Na2ZnGe2Se6 (I4/mcm) / MS2 / formation energy per atom -0.66 eV/atom
wolframite-type MgMoO<sub>4</sub> (P2/c, no. 13) / PBE / formation energy per atom -2.28 eV/atom; vs experiment: MgMoO4 (C2/m): formation enthalpy = -329.9 kcal/mol (298 K)
Rb(H2SeO3)(HSeO3) (P212121) / r²SCAN+D4 / formation energy per atom -1.12 eV/atom
CsIO<sub>3</sub> (R3m, no. 160) / PBEsol / average volume per atom 19.7 Å³ per atom; vs experiment: volume = 20.37 Å³/atom (296 K, diffraction)